Crystal	Space group	System	Functional	Result	measured
WMo2Cr	P4/mmm	-	r2SCAN	lattice constant a 3.090 Å; lattice constant c 6.168 Å; density 12.06 g/cm³; mean distance to the nearest neighbour 2.658 Å; shortest distance between two atoms 2.641 Å	-
PtS₆SnZr	P3m1, #156	tantalum substitutional on zirconium, 1-in-4 replacement	r²SCAN+D3(BJ)	lattice constant a 3.592 Å; lattice constant c 16.99 Å; mean distance from the doped site to its 6 nearest neighbours 2.475 Å; change in volume per atom -1.292 %	-
6H-CSi	P6₃mc, #186	iridium substitutional on silicon (site 2 of 3), 1-in-24 replacement	r2SCAN	lattice constant a 3.091 Å; lattice constant c 15.17 Å; mean distance from the doped site to its 4 nearest neighbours 2.002 Å; change in volume per atom 1.262 %	-
IrKS₂	R3m, #160	-	r2SCAN	lattice constant a 3.692 Å; lattice constant c 20.50 Å; density 6.081 g/cm³; mean distance to the nearest neighbour 2.580 Å; shortest distance between two atoms 2.407 Å	-
Cr₂Mn₃V	P4/mmm, #123	-	r2SCAN	lattice constant a 2.815 Å; lattice constant c 8.438 Å	-
WTiIr2O8	Cmm2	-	r2SCAN	lattice constant a 6.632 Å; lattice constant b 6.720 Å; lattice constant c 5.915 Å	-
Ag₃Pt	Pm3̄m, #221	antimony substitutional on platinum, 1-in-8 replacement	r2SCAN	lattice constant a 4.074 Å; mean distance from the doped site to its 12 nearest neighbours 2.946 Å; change in volume per atom 1.666 %	-
O₅SiSr₃	I4/mcm, #140	potassium substitutional on strontium (8-fold site), 1-in-12 replacement	r2SCAN	lattice constant a 6.856 Å; lattice constant c 10.87 Å; mean distance from the doped site to its 8 nearest neighbours 2.724 Å; change in volume per atom 0.150 %	-
AuCuIn	I4mm, #107	nickel substitutional on copper, 1-in-9 replacement	r2SCAN	lattice constant a 3.425 Å; lattice constant c 8.654 Å; mean distance from the doped site to its 10 nearest neighbours 2.821 Å; change in volume per atom -0.705 %	-
Be₂CaP₂	P3̄m1, #164	-	HSE06	lattice constant a 3.732 Å; lattice constant c 6.607 Å; density 2.502 g/cm³; mean distance to the nearest neighbour 2.357 Å; shortest distance between two atoms 2.230 Å	a = 3.76, c = 6.641 Å (Guinier X-ray powder diffraction)
Ga₄IrNi₃Y₂	C222, #21	cobalt substitutional on nickel (4-fold site), 1-in-9 replacement	PBEsol	lattice constant a 5.736 Å; lattice constant b 5.746 Å; lattice constant c 9.765 Å; mean distance from the doped site to its 4 nearest neighbours 2.408 Å; change in volume per atom 0.144 %	-
AlIn₂P₂Sb	Cm, #8	tin substitutional on antimony, 1-in-5 replacement	r2SCAN	lattice constant a 7.347 Å; lattice constant b 12.62 Å; lattice constant c 4.198 Å; mean distance from the doped site to its 4 nearest neighbours 2.706 Å; change in volume per atom 0.056 %	-
ScAuIn5	P4/mmm	Al substituting for In (11-fold site), 1 in 20	r2SCAN	lattice constant a 4.706 Å; lattice constant c 7.320 Å; mean distance from the doped site to its 11 nearest neighbours 3.091 Å; change in volume per atom -1.127 %	-
CaIrRhSn₂	P4/nmm, #129	indium substitutional on tin (5-fold site), 12.5% In substitution	r2SCAN	lattice constant a 4.483 Å; lattice constant c 10.75 Å; mean distance from the doped site to its 5 nearest neighbours 2.645 Å; change in volume per atom 0.327 %	-
Rh₅W₄Zn	P4/mmm, #123	-	r2SCAN	lattice constant a 2.758 Å; lattice constant c 18.89 Å; density 15.21 g/cm³; mean distance to the nearest neighbour 2.699 Å; shortest distance between two atoms 2.633 Å	-
HfSe₇Te₃Zr₄	P3m1, #156	bromine substitutional on selenium (site 7 of 7), 1-in-21 replacement	r²SCAN+D3(BJ)	lattice constant a 3.826 Å; lattice constant c 32.05 Å; mean distance from the doped site to its 3 nearest neighbours 2.870 Å; change in volume per atom 0.134 %	-
ordered In₀.₅Ga₀.₅P	R3̄m, #166	cadmium substitutional on indium, 1-in-8 replacement	r2SCAN	lattice constant a 3.974 Å; lattice constant c 40.34 Å; mean distance from the doped site to its 4 nearest neighbours 2.538 Å; change in volume per atom -0.564 %	-
AgCd₂In₂NaS₆	Pm, #6	-	PBEsol	lattice constant a 5.932 Å; lattice constant b 4.073 Å; lattice constant c 12.44 Å; density 4.298 g/cm³; mean distance to the nearest neighbour 2.482 Å; β of the conventional cell 90.06 °	-
In₃Pd₂	P3̄m1, #164	cadmium substitutional on indium (6-fold site), 1-in-18 replacement	r2SCAN	lattice constant a 4.562 Å; lattice constant c 5.539 Å; mean distance from the doped site to its 6 nearest neighbours 2.788 Å; change in volume per atom -0.014 %	-
O₅PPdSr	C2/c, #15	-	r2SCAN	lattice constant a 6.445 Å; lattice constant b 10.49 Å; lattice constant c 6.734 Å	-
Ba₂Cd	I4/mmm, #139	-	r2SCAN	lattice constant a 4.286 Å; lattice constant c 15.47 Å	a = 4.272, c = 15.2 Å (diffraction)
TiCu2Al	Fm-3m	Sb substituting for Cu, 1 in 16	r2SCAN	lattice constant a 6.050 Å; mean distance from the doped site to its 8 nearest neighbours 2.760 Å; change in volume per atom 3.354 %	-
PtPdTe4	C2/m	-	r2SCAN	lattice constant a 22.54 Å; lattice constant b 4.057 Å; lattice constant c 7.035 Å; density 8.816 g/cm³; mean distance to the nearest neighbour 2.706 Å; β of the conventional cell 108.0 °	-
N₇Nb₄Ta₃	I4/mmm, #139	boron substitutional on nitrogen (site 4 of 4), 14.3% B substitution	r2SCAN	lattice constant a 3.104 Å; lattice constant c 31.70 Å; mean distance from the doped site to its 6 nearest neighbours 2.191 Å; change in volume per atom 1.788 %	-
SrHfP2	R3m	-	r2SCAN	lattice constant a 3.879 Å; lattice constant c 21.16 Å	-
HfO₃Sr	Cmcm, #63	scandium substitutional on strontium (8-fold site), 1-in-8 replacement	r2SCAN	lattice constant a 8.060 Å; lattice constant b 8.190 Å; lattice constant c 8.190 Å; mean distance from the doped site to its 8 nearest neighbours 2.602 Å; change in volume per atom -1.203 %	-
Pt₂Si	I4/mmm, #139	zinc substitutional on platinum, 3.12% Zn substitution	r2SCAN	lattice constant a 3.936 Å; lattice constant c 5.990 Å; mean distance from the doped site to its 10 nearest neighbours 2.701 Å; change in volume per atom 0.131 %	-
Au₂GaSr₅	Fmmm, #69	cadmium substitutional on gallium, 1-in-4 replacement	r2SCAN	lattice constant a 11.90 Å; lattice constant b 11.90 Å; lattice constant c 15.51 Å; mean distance from the doped site to its 10 nearest neighbours 3.654 Å; change in volume per atom 0.871 %	-
Zn2TiO4	Fd-3m	Li substituting for Zn, 1 in 8	r2SCAN	lattice constant a 8.409 Å; mean distance from the doped site to its 6 nearest neighbours 2.127 Å; change in volume per atom -0.953 %	-
Al₂Co₂Mo₃Pt	Pm, #6	-	PBEsol	lattice constant a 5.176 Å; lattice constant b 4.328 Å; lattice constant c 5.361 Å	-
HgMg₂S₄Zn	P3m1, #156	indium substitutional on mercury, 1-in-4 replacement	r2SCAN	lattice constant a 4.005 Å; lattice constant c 13.20 Å; mean distance from the doped site to its 4 nearest neighbours 2.516 Å; change in volume per atom 1.106 %	-
AgCo₉Cu₂	C2/m, #12	-	r2SCAN	lattice constant a 5.159 Å; lattice constant b 5.161 Å; lattice constant c 10.77 Å	-